Within vdW-DF-C09, HfTi2SiO8 (space group C2/m) is found to have a theoretical band gap of 1.74 eV.

Within WC, SrIn$_{2}$As$_{2}$ (space group P6$_{3}$/mmc) (-1.2% axial strain in the [11-20] direction) (remark: doubtful: the k-points may have missed a band edge, or a crossing of bands) is found to have a theoretical band gap of 0.44 eV.

Within GW (G₀W₀@PBE), SiGe (space group P3m1) (-1% axial strain in the [0001] direction) is found to have a theoretical band gap of 0.76 eV. Measurements on Si0.5Ge0.5 (alloy, amorphous) find an optical gap of 1.43 eV (film, hydrogenated a-Si,Ge:H, about 50 at.% Ge, magnetron sputtered, Tauc plot).

Within PBE+U, LiVAsO5 (space group Pnma) (+1.5% [100] uniaxial strain) is found to have a theoretical band gap of 1.74 eV.

Within LDA, Zn$_{4}$SeS$_{3}$ (space group P-43m) (at a pressure of 15 GPa) is found to have a theoretical band gap of 2.41 eV.

TiO$_{2}$ (space group Pnma) ((001) in-plane biaxial strain of -4.5%) was studied in PBEsol, where its theoretical band gap equals 3.01 eV. Experiment gives unstrained TiO2 (anatase, I41/amd) a band gap of 3.3 eV (approximate value).

YScAuGa (space group P-43m) (at a pressure of 6 GPa) was studied in HSE06, where its theoretical band gap equals 0.00 eV.

Within HSE06@PBE, Al$_{2}$AsSb (space group P3m1) ((0001) in-plane biaxial strain of +1%) is found to have a theoretical band gap of 0.84 eV.

RuCoAl$_{2}$ (space group P4/mmm) ((001) in-plane biaxial strain of -0.8%) was studied in r2SCAN, where its theoretical band gap equals 0.00 eV.

Ti2WAl9 (space group P4/mmm) (-2.4% uniaxial strain along [001]) was studied in r2SCAN, where its theoretical band gap equals 0.00 eV.

Within HSE06@PBE, a 2D slab of Ga$_{4}$SeS$_{3}$ is found to have a theoretical band gap of 3.12 eV.

Hg$_{2}$Zn$_{6}$S$_{7}$Se (space group P3m1) (under biaxial strain of +2% in the (11-20) plane, other dimensions fixed) was studied in mBJ, where its theoretical band gap equals 1.84 eV.

Within HSE06@PBE, SnGeSi$_{2}$O$_{8}$ (space group Cmm2) (+2.4% axial strain in the [100] direction) is found to have a theoretical band gap of 4.21 eV.

Within PBE, NiFe (space group P4mm) (relaxed from Cmm2) is found to have a theoretical band gap of 0.00 eV.

strontiofluorite (SrF$_{2}$) ((110) in-plane biaxial strain of -1.6%) was studied in GW (G₀W₀@PBE), where its theoretical band gap equals 10.22 eV.

Within PBE, pyrochlore Lu$_{2}$Ti$_{2}$O$_{7}$ (at a pressure of 4 GPa) is found to have a theoretical band gap of 2.64 eV.

Within LDA, Si4CSn3 (space group Pm) (at 0.5 GPa) is found to have a theoretical band gap of 0.00 eV.

Within rSCAN, TiV3O8 (space group P2/m) (at 15 GPa) is found to have a theoretical band gap of 0.00 eV.

Ruddlesden-Popper Ba$_{2}$SnO$_{4}$ (space group I4/mmm) was studied in PBE0@PBE, where its theoretical band gap equals 5.13 eV.

Within SCAN, Nb$_{3}$Ru$_{2}$Al$_{7}$ (space group Fmmm) ((100) in-plane biaxial strain of -1%) is found to have a theoretical band gap of 0.00 eV.

Within RPBE, Li2AuCuCd4 (space group R3m) (on the lattice of Li2AuAgCd4) is found to have a theoretical band gap of 0.00 eV.

A 2D slab of Sb$_{4}$S$_{3}$SeTe$_{2}$ (in-plane uniaxial ε = +1.2%, ⊥ shortest lattice translation) was studied in HSE06@PBE, where its theoretical band gap equals 1.04 eV.

Within PBEsol, Mg2Zn3O5 (space group Imm2) (+3% biaxial strain in the (010) plane, other dimensions held) is found to have a theoretical band gap of 1.24 eV. Experiment gives Zn0.6Mg0.4O (alloy, wurtzite, P63mc) an optical gap of 4.35 eV (film, 298 K, direct-gap plot, excitonic edge, barrier layer, optical transmittance).

CdZnTe2 (space group P3m1) (+3% biaxial strain in the (0001) plane, other dimensions held) was studied in HSE06, where its theoretical band gap equals 1.54 eV.

Ni$_{2}$GeSi (space group Pmm2) (under biaxial strain of +2% in the (001) plane, other dimensions fixed) was studied in WC, where its theoretical band gap equals 0.00 eV.

A 2D slab of NbMoS$_{3}$Se (uniaxial ε = +1.5% along the shortest lattice translation) was studied in PBEsol, where its theoretical band gap equals 0.00 eV.

LaBiAl$_{2}$O$_{6}$ (space group R32) ((0001) in-plane biaxial strain of +1.5%) was studied in PBE, where its theoretical band gap equals 2.60 eV.

HfSi$_{4}$C$_{5}$ (space group R3m) was studied in PBEsol, where its theoretical band gap equals 1.02 eV.

HgBr (space group I4/mmm) was studied in HSE06, where its theoretical band gap equals 2.76 eV.

Within PBE, Cu$_{2}$AlGaO$_{4}$ (space group P-3m1) is found to have a theoretical band gap of 1.21 eV. Experiment gives CuAl0.5Ga0.5O2 (alloy, R-3m) a band gap of 2.84 eV (optical absorption).

HgZnTe$_{2}$ (space group P3m1) ((0001) in-plane biaxial strain of -0.75%) was studied in LDA (remark: doubtful: the gap is so narrow that the bands may be crossed or inverted), where its theoretical band gap equals 0.14 eV.

Within GW (G₀W₀@PBE), LaYO3 (space group P3m1) (+3% uniaxial strain along [11-20], other dimensions held) is found to have a theoretical band gap of 5.39 eV.